We ran PBE+D3 on the neutral v(As) defect (next to 1 Al and 3 Ga) in CuPt-ordered GaAlAs2 (28-atom cell, from the pure elements) (remark: doubtful: it includes the strain energy of another functional's geometry) and found that its energy of formation is 3.6 eV. We ran GGA-PBEsol on rutile-type ZrO2 and found that its mean atomic volume is 13 Å³/atom. When ZrO2 (P21/c) is measured, the volume is 11.73 Å³/atom (298 K, diffraction). When Al substituting for Ge in a sheet of Sb2Ge3O9 (1 in 6) is calculated with PBEsol+D3, the CBM depth below vacuum is 5.8 eV. We ran optB88-vdW on a neutral C vacancy in Si4Ge3C in P-43m (64-atom cell, from the pure elements) (remark: doubtful: it includes the strain energy of another functional's geometry) and found that its energy of formation is 1.4 eV. When Pd3PtTe4 in P-3m1 is calculated with DFT-LDA, the calculated bandgap energy is 0.0 eV. We ran PBE+D3(BJ) on the As(S) defect (site 1 of 4) in NbMoS4 in Cm (1 in 24) and found that its DOS near EF (about ±0.4 eV) is 0.473 states/eV per atom. We ran vdW-DF on the neutral Au(In) defect in AuAg9In2 in P4/mmm (24-atom cell, from the pure elements) and found that its energy of formation is -0.3 eV. We ran r2SCAN+D4 on In2GaSb2As in Imm2 (remark: doubtful: it includes the strain energy of another functional's geometry) and found that its heat of formation is -0.2 eV/atom. We ran WC on the I(Te) defect in a sheet of HfSiTe (under +0.5% of biaxial strain in its plane, 1 in 8) (remark: doubtful) and found that its DOS near EF (about ±0.4 eV) is 0.282 states/eV per atom. When the (110) surface of Fe2CoNi2 in I4/mmm (7.0 Å film) is calculated with GGA-PBEsol, the DOS near EF (about ±0.2 eV) is 1.163 states/eV per atom, the spin polarization near EF is -62.58 % and the maximum atom-resolved spin moment is 2.869 μ_B. When 1T'-TaTe2 in C2/m is calculated with r2SCAN+D3(BJ), the mean atomic volume is 27 Å³/atom. As measured, it has a volume of 26.32 Å³/atom (diffraction). When HfZrCu2Si4 in P4mm is calculated with GGA-PBE, the calculated bandgap energy is 0.0 eV.